KNaPd (Pnma) | r2SCAN | V/N 29 Å³/atom
Cs2RuCl6 (Fm-3m) | r²SCAN+rVV10 | net magnetization 0.2 μB per atom
LiCr3TeO8 (R3m) | r²SCAN+U (remark: the magnetic order is undecided) | maximum magnetic moment on an individual atom 2.38 Bohr magnetons | magnetization 0.24 T | energy gain of the FM state over the most stable alternative spin configuration -16 meV per magnetic atom
Ag2PbO2 (C2/c) | PBE | net magnetization 0.0 μB per atom
alpha-ZrNI (Pmmn) | r²SCAN+rVV10 | E_form -1.7 eV per atom
EuRh2Sb (Cmcm) | r2SCAN (remark: the magnetic order is undecided) | maximum magnetic moment on an individual atom 6.66 Bohr magnetons | magnetization 0.00 T | magnitude of the spin polarization at the Fermi level 0.0 % | energy gain of the FM state over the most stable alternative spin configuration -3 meV per magnetic atom
NaBa2VO4(O2) (I4/mcm) | r2SCAN | E_form -2.5 eV per atom
Na(NH3)NH2 (Pmn21) | r2SCAN | V/N 9 Å³/atom
Sr2MnTiO6 (Fm-3m) | PBE | maximum magnetic moment on an individual atom 2.30 Bohr magnetons | magnetization 0.00 T | energy gain of the FM state over the most stable alternative spin configuration -46 meV per magnetic atom
Al2B2P2O11 (C2) | r2SCAN | E_form -2.7 eV per atom
Mn3Fe2F12 (R-3) | r²SCAN+U | ρ 3.86 g/cm3 | energy above the lowest-energy combination of other phases 47 meV/atom
NbV2O6 (P-31m), double counting: following, kelvin: 600 | PBEsol+DMFT at 600 K | proportion of states on the magnetic ions at the poorer edge of the DMFT band gap, defined as 0 if the gap is absent or set by a broad band 0.0 %
AlB2 (P6/mmm) | PBE | E_form 0.0 eV per atom [measured: formation enthalpy = -16 kcal/mol (298 K)]
KNiFeF6 (P312) | r²SCAN+U | V/N 15 Å³/atom
Li5Pt2H12 (R-3m) | r2SCAN | E_form -0.3 eV per atom
Tl2PdI4Br2 (P21/c) | r²SCAN+rVV10 | ρ 6.55 g/cm3 | energy above the lowest-energy combination of other phases 14 meV/atom | cohesive energy Ec 2.50 eV per atom
ordered Na0.5Li0.5SbO2 (Pc) | r2SCAN | V/N 17 Å³/atom
CrB2O3F2 (Cmc21) | r²SCAN+rVV10 | calculated band gap 1.9 eV
YCu (Pm-3m) | the RPA on formation and cohesion (on PBEsol's orbitals) | ΔEf^RPA -0.27 eV per atom | RPA atomization energy per atom 3.89 eV per atom [measured: formation enthalpy = -39 kJ/mol]
BaLu2ZnO5 (Pnma), start: r²SCAN | G0W0 from r²SCAN | minimum direct band gap Eg (G0W0 on r2SCAN) 5.15 eV | Eg,dir − Eg (G0W0 on r2SCAN) 0.00 eV
KAgO2 (Cmcm) | r2SCAN (remark: the crystal is unstable) | O2 release energy 0.90 eV per molecule
LiB(OH)4 (P21) | r²SCAN+rVV10 | ρ 1.84 g/cm3 | energy above the lowest-energy combination of other phases 10 meV/atom | cohesive energy Ec 4.55 eV per atom [measured: LiB(OH)4 (Pbca): density = 1.79 g/cm³]
NaAuO (I4/mmm) | r2SCAN | V/N 17 Å³/atom
TiMn2AlC2 (P63/mmc) | r2SCAN | E_form -0.5 eV per atom